Simulation summary

## Ni-In-Sn compound Ni₆InSn [P4/mmm]
LDA results
density of states N(E) averaged over approximately EF ± 0.4 eV: 1.145 states/eV per atom
spin polarisation in the vicinity of the Fermi level: -2.02 %
highest spin magnetic moment among all atomic sites: 0.023 μB

## CrPt3 [I4/mmm], neutral Pt-on-Cr antisite, 32-atom cell
HSE06 results
density of states N(E) averaged over approximately EF ± 0.4 eV: 0.707 states/eV per atom
spin polarisation in the vicinity of the Fermi level: -1.63 %
net spin magnetization integrated over the cell: 4.256 μB
highest spin magnetic moment among all atomic sites: 3.495 μB

## Sc6Ag5Bi [C2/m]
r2SCAN+SOC results
density of states N(E) averaged over approximately EF ± 0.4 eV: 0.883 states/eV per atom

## Ti-Au-In compound Ti₅AuIn₄ [P4/mmm], neutral indium antisite on the titanium site (site 2 of 3), supercell of 40 atoms
PBEsol results
density of states N(E) averaged over approximately EF ± 0.4 eV: 0.882 states/eV per atom

## gamma-MoC [P6̄m2], aluminum at the molybdenum position, substitution level 1/18
SOGGA results
density of states N(E) averaged over approximately EF ± 0.4 eV: 0.323 states/eV per atom

## Ta₂CSi [P6₃/mmc]
OFR2 results
density of states N(E) averaged over approximately EF ± 0.4 eV: 0.333 states/eV per atom

## In₃Te₄ (indium telluride) [P4̄3m], bismuth at the indium position, substitution level 1/12
PBEsol results
density of states N(E) averaged over approximately EF ± 0.4 eV: 0.381 states/eV per atom

## Mg-Zn-In compound Mg₅Zn₂In [Fmmm], neutral oxygen interstitial, supercell of 32 atoms
vdW-DF results
density of states N(E) averaged over approximately EF ± 0.4 eV: 0.362 states/eV per atom

## Hf6ZrN7 [C2/m], O substituting for N (site 3 of 4), 1 in 21
OFR2 results
density of states N(E) averaged over approximately EF ± 0.4 eV: 0.311 states/eV per atom

## Sc₄S₃ (scandium sulfide) [Cmmm], tellurium at the sulfur position (site 1 of 2), substitution level 1/12
PBEsol results
density of states N(E) averaged over approximately EF ± 0.4 eV: 0.553 states/eV per atom

## Ca-Ag-Zn compound CaAg₁₁Zn [P1̄], neutral silver-site vacancy (next to 9 Ag, 2 Ca and 1 Zn), supercell of 26 atoms
AM05 results
density of states N(E) averaged over approximately EF ± 0.4 eV: 0.311 states/eV per atom

## Zn-Ga-Al compound ZnGa₈Al₂ [P4/mmm], neutral aluminum-site vacancy, supercell of 33 atoms
LDA results
density of states N(E) averaged over approximately EF ± 0.4 eV: 0.385 states/eV per atom

## Hf-Zr-Ir compound Hf₂ZrIr₉ [P4/mmm], palladium at the iridium position (site 3 of 4), with 5.56% palladium
r2SCAN results
density of states N(E) averaged over approximately EF ± 0.4 eV: 0.680 states/eV per atom

## Fe-Pd-Ni compound Fe₄PdNi₇ [P1̄]
vdW-DF-cx results
density of states N(E) averaged over approximately EF ± 0.4 eV: 1.017 states/eV per atom
spin polarisation in the vicinity of the Fermi level: -58.74 %
highest spin magnetic moment among all atomic sites: 2.758 μB

## Ti13Nb3 [Amm2], Mo substituting for Ti (site 1 of 7), 1 in 26
r2SCAN results
density of states N(E) averaged over approximately EF ± 0.4 eV: 1.376 states/eV per atom

## Fe-Pt-Ni compound FePt₃Ni₂ [Cmmm]
HSE06 results
remark: doubtful: the cells may be in different spin or electronic states, so their differences needn't come from the stated change
density of states N(E) averaged over approximately EF ± 0.4 eV: 0.323 states/eV per atom
spin polarisation in the vicinity of the Fermi level: -28.98 %
highest spin magnetic moment among all atomic sites: 3.679 μB

## Ti3GaCN [P-3m1]
LDA results
density of states N(E) averaged over approximately EF ± 0.4 eV: 0.409 states/eV per atom

## Nb3Mo4 [R-3], Ta substituting for Nb, 16.7% Ta
r2SCAN+SOC results
density of states N(E) averaged over approximately EF ± 0.4 eV: 0.594 states/eV per atom

## Sn₃Ge₄Si₅ [Pm], phosphorus at the germanium position (next to 2 Ge and 2 Si), substitution level 1/8
HSE06 results
density of states N(E) averaged over approximately EF ± 0.4 eV: 0.110 states/eV per atom

## L12 TiPd3 [Pm-3m], Sc substituting for Ti, 1 in 8
HSE12s results
remark: doubtful: the k-mesh, or the interpolation on it, may be too coarse
density of states N(E) averaged over approximately EF ± 0.4 eV: 0.172 states/eV per atom

## MgCu2O3 [Pmmn]
LDA+U results
density of states N(E) averaged over approximately EF ± 0.4 eV: 0.345 states/eV per atom

## Ca-La-Au-Cu compound CaLaAuCu [F4̄3m], neutral lanthanum antisite on the gold site, supercell of 32 atoms
HSE03 results
density of states N(E) averaged over approximately EF ± 0.4 eV: 0.649 states/eV per atom

## hcp Ni
r2SCAN+rVV10 results
density of states N(E) averaged over approximately EF ± 0.4 eV: 1.403 states/eV per atom
spin polarisation in the vicinity of the Fermi level: -78.38 %
highest spin magnetic moment among all atomic sites: 0.717 μB
experimental value: Ni (Fm-3m): ordered moment = 0.62 μB (for Ni, neutron scattering)

## Mn5Si3-type Zr5Si3 [P63/mcm], Pb substituting for Si, 8.33% Pb
HSE06 results
density of states N(E) averaged over approximately EF ± 0.4 eV: 0.386 states/eV per atom

## Y₂MnAuC (yttrium manganese gold carbide) [P4/mmm]
PBEsol results
density of states N(E) averaged over approximately EF ± 0.4 eV: 0.726 states/eV per atom
highest spin magnetic moment among all atomic sites: 2.212 μB

## TiMo₃S₄Se₄ [P3m1], neutral sulfur-site vacancy (site 1 of 4), supercell of 36 atoms
HSE06+D3(BJ) results
density of states N(E) averaged over approximately EF ± 0.4 eV: 0.108 states/eV per atom

## La-Au-Ga-Al compound LaAuGa₂Al₄ [P4/mmm], cadmium at the gallium position, substitution level 1/8
WC results
density of states N(E) averaged over approximately EF ± 0.4 eV: 0.263 states/eV per atom

## Ti₄MoC₄N [R3̄m]
HSE12 results
density of states N(E) averaged over approximately EF ± 0.4 eV: 0.230 states/eV per atom

## Ti8C5 [R-3m]
BEEF-vdW results
density of states N(E) averaged over approximately EF ± 0.4 eV: 0.528 states/eV per atom

## TbAu2Si2 [I4/mmm], neutral Si-on-Au antisite, 25-atom cell
PBEsol results
density of states N(E) averaged over approximately EF ± 0.4 eV: 1.379 states/eV per atom
spin polarisation in the vicinity of the Fermi level: -81.33 %
net spin magnetization integrated over the cell: 28.64 μB
highest spin magnetic moment among all atomic sites: 5.763 μB

## Rh₃BSn [I4/mcm]
optB88-vdW results
density of states N(E) averaged over approximately EF ± 0.4 eV: 0.506 states/eV per atom

## Zr₂TaS₆ (zirconium tantalum sulfide), neutral tantalum antisite on the zirconium site in a sheet, supercell of 27 atoms
mBEEF results
remark: doubtful: the cells may differ in a second way, such as a distortion that only some of them made, so their differences needn't come from the stated change
density of states N(E) averaged over approximately EF ± 0.4 eV: 0.283 states/eV per atom